Computed values

C<sub>8</sub>H<sub>16</sub>N<sub>2</sub>O<sub>8</sub>S<sub>2</sub> in P-1, triclinic (-1% uniaxial strain along [001]) was studied in PET-MAD-S 1.6+D3(BJ) (machine-learned potential), where its V/N equals 8.8 Å^3/atom. As measured, unstrained C8H16N2O8S2 (P-1) has a volume of 9.32 Å³/atom (295 K, diffraction).
LaHfNO<sub>2</sub> in Pmma, orthorhombic (at 7.5 GPa) was studied in r2SCAN+rVV10, where its V/N equals 13.4 Å^3/atom.
Within r2SCAN, Ce<sub>2</sub>MnRuSi<sub>2</sub> in P-4m2, tetragonal is found to have a V/N of 19.2 Å^3/atom.
Within MACE-MPA-0 (machine-learned potential), Pb2SeTe in R-3m is found to have a V/N of 32.8 Å^3/atom.